Simulation summary

MS2 run on 1T-FeI2 finished: volume per atom = 29.7 Å3/atom
vdW-DF3-opt2 run on orthorhombic LaGaO3 finished: formation energy = -2.89 eV atom⁻¹
GLLB-SC run on jalpaite Ag3CuS2, using the r²SCAN-relaxed structure finished: computed lowest direct bandgap = 0.43 eV; vs experiment: optical gap 1.05 eV (jalpaite, I41/amd, optical reflectance)
HSE06 run on Lu5In3 in P63/mcm finished: formation energy = -0.44 eV atom⁻¹
vdW-DF2 run on rock salt KCl finished: volume per atom = 31.9 Å3/atom; vs experiment: volume 30.94 Å³/atom (diffraction)
SCAN run on orthorhombic TlTaS3 in Pnma, No. 62 finished: formation energy = -0.90 eV atom⁻¹
MACE-MPA-0 (a learned potential that was trained on PBE), at its own relaxed structure and not DFT's run on antifluorite Li2Te in Fm-3m finished: volume per atom = 23.0 Å3/atom; vs experiment: volume 22.93 Å³/atom (diffraction)
AM05 run on L12 Ni3Al finished: net magnetization = 0.17 μB per atom; vs experiment: net moment 0.0563 μB/atom (at a low temperature)